Computed values

- KAlS2 (#166): HSE06 hybrid DFT (remark: without LO-TO splitting) top zone-centre optical mode 430 1/cm
- CaNi3ZnAl (P2/m), -1.5% uniaxial strain along [100]: r2SCAN meta-GGA (remark: without LO-TO splitting) top zone-centre optical mode 374 1/cm
- CsAlSe3 (#9), ε_biax = +1.6% in the (001) plane, all other strains zero: DFT (PBEsol) (remark: without LO-TO splitting) top zone-centre optical mode 394 1/cm
- Mg4S2SeTe (#8): r2SCAN meta-GGA (remark: without LO-TO splitting) top zone-centre optical mode 341 1/cm
- Ca3WO6 (#14), ε_biax = +2.4% in the (100) plane, all other strains zero: PET-OMat-S (machine-learned potential) (remark: without LO-TO splitting) top zone-centre optical mode 742 1/cm; vs lab value: unstrained Ca3WO6 (P21/c): highest zone-centre phonon 811 cm⁻¹ (powder, Raman)
- Ti2Pt2GePb (R3m): DFT (PBEsol) (remark: without LO-TO splitting) top zone-centre optical mode 286 1/cm
- Sc3AlO (#221): vdW-DF3-opt2 (remark: without LO-TO splitting) top zone-centre optical mode 502 1/cm
- MoCo3 (#59): SevenNet-0 (machine-learned potential) (remark: without LO-TO splitting) top zone-centre optical mode 274 1/cm
- AgCuIn (#107), under biaxial strain of -3% in the (100) plane: PET-MAD-S 1.6 (machine-learned potential) (remark: without LO-TO splitting) top zone-centre optical mode 170 1/cm
- Ca6PtAg (#38): HSE06 hybrid DFT (remark: without LO-TO splitting) top zone-centre optical mode 187 1/cm
- ZnCd3S2Te2 (#8): DFT (PBEsol) (remark: without LO-TO splitting) top zone-centre optical mode 297 1/cm
- CsVN2 (#227): r2SCAN meta-GGA (remark: without LO-TO splitting) top zone-centre optical mode 1037 1/cm
- ZnGa2S2Te2 (#5): r2SCAN meta-GGA (remark: without LO-TO splitting) top zone-centre optical mode 323 1/cm
- Mg2CdZnTe4 (#111): PBEsol+U (remark: without LO-TO splitting) top zone-centre optical mode 262 1/cm
- HfTaNi4Si4 (#65), at a pressure of 20 GPa: DFT (PBEsol) (remark: without LO-TO splitting) top zone-centre optical mode 623 1/cm
- W3MoSi2C6 (P3m1): r2SCAN meta-GGA (remark: without LO-TO splitting) top zone-centre optical mode 777 1/cm